{"compound": "ClLiO2", "space_group": "No. 63", "method": "rev-vdW-DF2", "mean atomic volume [Å^3/atom]": 14, "experimental value": "ClLiO2 (P42/ncm): volume = 14.35 Å³/atom (293 K, diffraction)"}
{"compound": "Ag2Pd2SnSb (silver palladium tin antimonide)", "space_group": "No. 99", "method": "LDA", "mean atomic volume [Å^3/atom]": 18}